First-principles data

Calculations on Hf3TiC3N in Amm2 with PBEsol yield a reflectivity at 589 nm of 36.46 %, a real part of the complex refractive index at 589 nm of 3.209, an Im(ñ) at 589 nm of 1.577, a real part of the complex refractive index at 193 nm of 2.092 and an Im(ñ) at 193 nm of 1.946.

With r2SCAN, we obtain for a Ba-on-Na substitution (Ba_Na) (12-fold site) in Na2Ge3P3 in P-1 (substitution level 1/8) a substitutional energy of -0.35 eV.

With rev-vdW-DF2, we obtain for a 2D sheet of niobium oxide dibromide in P-1 (1L) an IP of 5.88 eV.

With GAM, we obtain for D019 Fe3Ga in P63/mmc an electronic density of states near the Fermi level (within about 0.2 eV) of 0.708 states/eV per atom, a near-EF spin polarization of -45.71 % and a largest atomic spin magnetic moment of 2.460 Bohr magnetons. In the lab, Fe3Ga (Fm-3m) shows an ordered moment of 1.7 μB (for Fe).

With PBEsol, we obtain for a S-on-F substitution (S_F) in K4H3F in Pm-3m (substitution level 1/4) a total spin moment ms of the cell of 1 Bohr magnetons and a largest atomic spin magnetic moment of 0.266 Bohr magnetons.

With HSE06, we obtain for SrFe2NAs in Cmcm an electronic density of states near the Fermi level (within about 0.2 eV) of 0.421 states/eV per atom.

With HSE06, we obtain for a (001) thin film of RhSb (approximately 10 Å thick, with Bi on the outermost Sb sites) a computed energy band gap of 0.00 eV.

With PBEsol, we obtain for Ca2MgTe3 in Immm a strong-absorption onset (α = 10 μm⁻¹) of 2.773 eV, a reflectivity at 589 nm of 29.10 %, a real part of the complex refractive index at 589 nm of 3.340, an Im(ñ) at 589 nm of 0.089, a real part of the complex refractive index at 193 nm of 1.252 and an Im(ñ) at 193 nm of 2.261.

Calculations on Hf3Zr4TiN8 in Cm with r2SCAN yield an a of 5.543 Å, a b-axis length of 3.200 Å and a c of 20.96 Å.

With HISS, we obtain for the La2OSe2(110) surface in Cmc21 (film 16.1 angstroms in thickness) (remark: doubtful: it includes the strain energy of another functional's geometry) a specific surface energy of 0.94 J m-2.

Calculations on P substituting for Ge (site 4 of 4) in Sn5Ge7 in P2 (1 in 14) with r2SCAN yield a substitutional energy of 0.39 eV.

Calculations on BaAgSbSe3 in P21/m with PBEsol yield an incompressibility of 40 GPa.

Calculations on PtCo2CuRu4 in P4mm with PBEsol yield a volume per atom of 12.6 Å³ per atom.

With PBEsol, we obtain for Ag6Cu in Immm a Debye temperature from elastic constants of 240.3 K.

With r2SCAN, we obtain for a neutral C interstitial in Y6Si2PTe3 in C2/m (36-atom cell) an electronic density of states near the Fermi level (within about 0.4 eV) of 0.221 states/eV per atom.

Calculations on Zr4Nb4Bi3Sb in Amm2 with PET-OMat-S (machine-learned potential) (remark: doubtful: the cell and its end members may not have kept one structure) yield a mixing enthalpy with respect to I4/mmm ZrNbSb and I4/mmm ZrNbBi of 8.88 meV/atom.